Computed values

We ran SG4 on orthorhombic Al3CuNi4 (Pmmm) and found that its volume per atom is 12 Å3/atom.
When hexagonal SiW2AlC2 (P63/mmc) is calculated with PBEsol, the volume per atom is 11 Å3/atom.
When tetragonal ZnMg2O3 (I4/mmm) is calculated with PBEsol, the volume per atom is 9 Å3/atom.
When orthorhombic VScO3 (Pnma) (-0.5% uniaxial strain along [010]) is calculated with PBEsol, the volume per atom is 10 Å3/atom.
Experimentally, BiFeO3 (R3c) has a volume of 12.48 Å³/atom (diffraction). When rhombohedral BiFeO3 (R3c) is calculated with PBEsol, the volume per atom is 12 Å3/atom.
We ran PET-OMat-S (machine-learned potential) on tetragonal Pt3OsY2Si4 (P-4m2) (-1.2% biaxial strain in the (001) plane) and found that its volume per atom is 17 Å3/atom.
When rhombohedral Al4ZnAs4S (R3m) is calculated with MACE-MPA-0 (machine-learned potential), the volume per atom is 23 Å3/atom.
We ran MACE-MPA-0 (machine-learned potential) on V2Mn4GeSi (P4/mmm) (P4/mmm order with 100% unlike pairs) and found that its volume per atom is 12 Å3/atom.
When orthorhombic HgFe5 (Cmmm) is calculated with HSE06, the volume per atom is 14 Å3/atom.
We ran PBEsol+D3(BJ) on KAlSe2 (I4/mcm) (-2.4% biaxial strain in the (001) plane) and found that its volume per atom is 23 Å3/atom.
We ran PET-OMAD-S (machine-learned potential) on AgIn (R-3m) and found that its volume per atom is 20 Å3/atom.
We ran HSE06+D3 on Ga2SeS (R3m) (R3m order with 33% unlike pairs) and found that its volume per atom is 24 Å3/atom.
We ran r²SCAN+D3(BJ) on C6FI2N3O6 (C2) (at 0.5 GPa) and found that its volume per atom is 15 Å3/atom.
We ran r2SCAN on Na2HgGeS4 (I-42m) and found that its volume per atom is 25 Å3/atom.
When trigonal Pd2ZrBaSb2 (P-3m1) (+1.5% biaxial strain in the (0001) plane) is calculated with PBEsol, the volume per atom is 24 Å3/atom.
When orthorhombic Al2NiV2B2 (Cmmm) (-3% biaxial strain in the (001) plane) is calculated with PBEsol, the volume per atom is 10 Å3/atom.
We ran PET-OMat-S (machine-learned potential) on tetragonal Cu2Ni9Fe (P4/mmm) (+2.4% uniaxial strain along [001]) and found that its volume per atom is 11 Å3/atom.
In the lab, C12H32N2O9 (C2) shows a volume of 8.25 Å³/atom (120 K, diffraction). We ran optB88-vdW on C12H32N2O9 (C2) and found that its volume per atom is 8 Å3/atom.
When rhombohedral Li4BaSb2 (R-3m) is calculated with PET-OMat-S+D3(BJ) (machine-learned potential), the volume per atom is 23 Å3/atom.
We ran r2SCAN on monoclinic Ni4TiZrHfAs3P (Pm) (+1% biaxial strain in the (001) plane) and found that its volume per atom is 15 Å3/atom.
When tetragonal MoNb4Hf4 (I4/mmm) is calculated with r2SCAN, the volume per atom is 19 Å3/atom.
When monoclinic ordered Sn0.5Ge0.4Si0.1 (Cm) is calculated with SevenNet-0 (machine-learned potential), the volume per atom is 30 Å3/atom.
We ran r2SCAN on monoclinic NbGa4O8 (C2/m) and found that its volume per atom is 12 Å3/atom.
When monoclinic ZrHf2O (Cc) is calculated with PBEsol, the volume per atom is 17 Å3/atom.
When tetragonal Al2PtRu2IrMn2 (P-4m2) is calculated with PBEsol, the volume per atom is 13 Å3/atom.
When C18H16N2O4 (P-1) is measured, the volume is 9.92 Å³/atom (293 K, diffraction). We ran PET-OMat-S+D3(BJ) (machine-learned potential) on triclinic C18H16N2O4 (P-1) and found that its volume per atom is 9 Å3/atom.
We ran PET-OMat-S (machine-learned potential) on trigonal NiPt2Ti3Si3 (P3m1) and found that its volume per atom is 16 Å3/atom.
When monoclinic Y6As2Sb3Bi (C2/m) (-1.5% biaxial strain in the (001) plane) is calculated with PBEsol, the volume per atom is 27 Å3/atom.
When K5AgO2Po (P4/mmm) is calculated with HISS, the volume per atom is 30 Å3/atom.
When tetragonal Ga5RhU (P4/mmm) is calculated with HSE06, the volume per atom is 18 Å3/atom.
We ran PET-OMat-S (machine-learned potential) on orthorhombic Ga2Co2Sr (Fddd) and found that its volume per atom is 19 Å3/atom.
We ran r²SCAN+D3(BJ) on tetragonal ZnAg4Sc5 (P4/mmm) and found that its volume per atom is 19 Å3/atom.